{"formula": "ScGe2SbS5", "case": "sheet", "xc": "PBE", "remark": "doubtful", "electron affinity [eV]": 5.53}
{"formula": "monoclinic ordered Sc0.5Al0.5N", "sg": "C2/m", "case": "biaxially strained by +1% in the (001) plane", "xc": "CHGNet 0.3.0 (machine-learned potential)", "volume [Å³/atom]": 10.1}
{"formula": "Ag6ZnSn", "sg": "Pmm2", "case": "at 10 GPa", "xc": "PBEsol+SOC", "density of states within about 0.2 eV of the Fermi level [states/eV per atom]": 0.314}
{"formula": "Pt3Al", "sg": "Pm-3m", "case": "on the lattice of Pt3In", "xc": "PBEsol", "mean distance to the nearest neighbour [Å]": 2.823, "mean distance from the Al site to its 12 nearest neighbours [Å]": 2.823}
{"formula": "orthorhombic ordered W0.5Mo0.5S2", "sg": "Pmma", "xc": "optB88-vdW", "volume [Å³/atom]": 18.5}
{"formula": "BN", "sg": "P-6m2", "case": "-3% uniaxial strain along [11-20]", "xc": "rev-vdW-DF2", "volume [Å³/atom]": 8.6, "experiment": "unstrained BN (F-43m): volume 5.91 Å³/atom (diffraction)"}
{"formula": "hexagonal RuIr", "sg": "P-6m2", "case": "biaxially strained by -1.2% in the (0001) plane", "xc": "PBEsol", "volume [Å³/atom]": 13.5}
{"formula": "orthorhombic ordered In0.5Ga0.5P0.5Sb0.5", "sg": "Pmm2", "case": "biaxially strained by -1.2% in the (100) plane", "xc": "PBE", "energy relative to the unstrained cell [meV/atom]": 2.978, "mean in-plane stress, positive in tension [GPa]": -1.374}